PbB<sub>6</sub>O<sub>10</sub> (C2/c) was studied in HSE, where its theoretical least direct gap equals 5.36 eV and its density equals 3.57 g/cm³.

Within r²SCAN, the europium chromium oxide Eu<sub>2</sub>Cr<sub>5</sub>O<sub>10</sub> (P-1) is found to have a formation energy of -2.67 eV/atom.

Cs2HfF6 (P-3m1) was studied in DD-r²SCANH with spin-orbit coupling, where its theoretical band gap equals 12.78 eV.

In experiments on FeF2 (amorphous), the saturation moment per atom is 1.3 μB (film, approximate; saturated at high field, below 21 K, magnetization). In experiments on FeF2 (rutile, P42/mnm), the ordered moment is 3.93 μB (single crystal, for Fe, high-energy nonresonant magnetic x-ray diffraction). iron(II) fluoride (P2/m) was studied in r²SCAN+U, where its largest atomic moment equals 3.47 μB, its magnetisation equals 0.42 T and its lead of parallel spins over the best other order equals -16 meV per magnetic atom.

Within the Hubbard-I limit (on PBEsol, with multiplets scaled to measurement), GdLuFe<sub>4</sub> intermetallic (R-3m) is found to have a f ion's valence in the Hubbard-I limit of 3 and an energy to bring an electron from the filled bands into the f shell, in the Hubbard-I limit of 5.3 eV.

Within r²SCAN, Ba₂HfNbO₆ (Fm3̄m, no. 225) is found to have a density of 7.53 g/cm³, an energy above competing phases of 34 meV/atom, a cohesive energy of 6.74 eV/atom and a states at Fermi level of 0.24 per eV per atom.

Within r²SCAN+rVV10, ScSCl (Pmmn) is found to have a density of 2.71 g/cm³, an energy above competing phases of -2 meV/atom and a cohesive energy of 5.22 eV/atom.

the lithium lutetium oxide LiLuO<sub>2</sub> (Fd-3m) was studied in r²SCAN, where its density equals 7.48 g/cm³, its energy above competing phases equals 93 meV/atom and its cohesive energy equals 5.95 eV/atom.

Within r²SCAN, VMnBe<sub>4</sub> intermetallic (F-43m) is found to have a net magnetic moment of 0.00 μB/atom.

Within GGA-PBEsol, SrZrGeO5 (C2/c) is found to have a net magnetic moment of 0.00 μB/atom.

Within r²SCAN+U, CdCoTc2O6 (Pmc21) is found to have a theoretical band gap of 1.38 eV.

In the lab, MnMoO4 (C2/m) shows a density of 4.05 g/cm³. Within r²SCAN+U, manganese molybdate (I4<sub>1</sub>md) is found to have a density of 5.50 g/cm³ and a states at Fermi level of 0.032 per eV per atom.

the copper manganese fluoride CuMn<sub>2</sub>F<sub>6</sub> (C2/m) was studied in r²SCAN, where its lead of parallel spins over the best other order equals 10 meV per magnetic atom.

Within r²SCAN+rVV10, the sodium nickel oxide NaNi<sub>2</sub>O<sub>4</sub> (R-3m) is found to have a formation energy of -1.28 eV/atom.

GdAl<sub>2</sub> intermetallic (Fd-3m) was studied in GGA-PBE, where its theoretical band gap equals 0.00 eV.

Within GGA-PBE, CdUO4 (Cmmm) is found to have a formation energy of -2.44 eV/atom.